DFT-PBEsol gives a (001)-oriented surface of Rh5Ni4 in I4/mmm, tetragonal (3.6 Å slab) a WF of 5.19 eV.

DFT-r2SCAN gives a (010)-oriented surface of Ba2YS3 in C2/m, monoclinic (12.6 Å slab) a WF of 2.30 eV.

DFT-PBEsol predicts that a (100)-oriented surface of CaMnNiP2 in I-4m2, tetragonal (3.8 Å slab) has a WF of 3.48 eV.

rev-vdW-DF2 predicts that a (010)-oriented surface of ScMoB2 in Amm2, orthorhombic (9.7 Å slab) has a WF of 3.74 eV.

DFT-PBEsol gives the (0001) surface of Sc4Ir2Rh in R-3m (14.6 Å film) a WF of 2.88 eV.

DFT-r2SCAN gives the (11-20) surface of BaCu in R-3m (4.4 Å film) a WF of 2.45 eV. Measurements on BaCu (P63/mmc) find a work function of 2.5 eV.

DFT-PBEsol gives a (010)-oriented film of SrAu2AgGe (~9 Å thick ({100} of the parent tetragonal lattice), outermost Ge replaced by Sn) a WF of 3.70 eV.

DFT-HSE06 predicts that a (110)-oriented surface of Sc5NiAg4 in P4/mmm, tetragonal (9.3 Å slab) has a WF of 3.46 eV.

HISS predicts that a (001)-oriented surface of Co2SnGe in P2_1/c, monoclinic (13.4 Å slab) has a WF of 4.80 eV.

DFT-r2SCAN predicts that a (101)-oriented surface of Hf4FeSi in P4/mcc, tetragonal (8.2 Å slab) has a WF of 3.85 eV.

v2-sregTM gives a (110)-oriented surface of Mo3Cr4 in I4/mmm, tetragonal (10.5 Å slab) a WF of 4.68 eV.

r2SCAN+D3(BJ) predicts that a (010)-oriented surface of Y2RhSi2 in C2/m, monoclinic (8.3 Å slab) has a WF of 3.78 eV.

HISS gives the (100) surface of Ti4NbGe3 in I4/mcm (10.0 Å film) a WF of 4.15 eV.

DFT-PBEsol predicts that a (10-10)-oriented surface of TiCu3 in P6_3/mmc, hexagonal (9.2 Å slab) has a WF of 4.09 eV.

DFT-PBEsol predicts that the (100) surface of Au8InSn2 in C2/m (22.1 Å film) has a WF of 4.53 eV.

mBEEF predicts that a (100)-oriented film of TaGeSb (thickness: approx. 7 Å, indexing: ordered cell, substitution: Nb for outermost Ta) has a WF of 4.39 eV.

DFT-r2SCAN predicts that a (110)-oriented film of Cs2CrF6 (thickness ≈ 13 Å, Br substituted for the outermost F) has a WF of 6.39 eV.

optB88-vdW predicts that a (11-20)-oriented film of CaNbB4 (thickness ≈ 8 Å, Ba substituted for the outermost Ca) has a WF of 2.73 eV.

HISS predicts that a two-dimensional crystal of 2H-niobium ditelluride (2 ML) has a WF of 5.35 eV.

PBEsol+D3(BJ) predicts that In substituting for Ge (next to 2 S and 4 Se) in a sheet of Sn2Ge2S3Se5 (1 in 4) (remark: doubtful) has a WF of 6.17 eV.

DFT-PBEsol gives a (110)-oriented surface of TiIrPdCu in F-43m, cubic (8.5 Å slab) (remark: doubtful: the cells may differ in a second way, such as a distortion that only some of them made, so their differences needn't come from the stated change) a WF of 4.63 eV.

rev-vdW-DF2 gives a (101)-oriented surface of rutile tungsten dioxide (4.7 Å slab) a WF of 4.21 eV. In experiments on WO2 (P21/c), the work function is 4.95 eV.

optPBE-vdW predicts that a (100)-oriented surface of YNi2Al2 in I4/mmm, tetragonal (8.1 Å slab) has a WF of 4.21 eV.

DFT-r2SCAN gives a (110)-oriented surface of L21 GdPd2In (9.5 Å slab) a WF of 3.32 eV.

DFT-HSE06 gives the (11-20) surface of V2GaC in P63/mmc (7.3 Å film) a WF of 3.66 eV.

DFT-r2SCAN gives the (101) surface of Ca2MgCu4 in I4/mcm (9.0 Å film) a WF of 3.42 eV.

DFT-PBEsol predicts that a (001)-oriented surface of Ta5NbW6 in Immm, orthorhombic (13.6 Å slab) has a WF of 4.83 eV.

DFT-PBEsol predicts that the (100) surface of HfGeTe in P4/nmm (3.8 Å film) (remark: doubtful) has a WF of 4.39 eV.

HISS predicts that a (100)-oriented surface of Mg4Rh3Cu in I4/mmm, tetragonal (6.6 Å slab) has a WF of 4.28 eV.

DFT-HSE06 predicts that a (110)-oriented surface of fluorite protactinium dioxide (9.5 Å slab) has a WF of 2.36 eV.

DFT (LDA) gives the (10-10) surface of Pt3Te2 in R32 (7.8 Å film) a WF of 4.91 eV.

DFT-PBEsol predicts that a (001)-oriented surface of LaAu4 in I4/mmm, tetragonal (4.8 Å slab) (remark: doubtful) has a WF of 3.98 eV.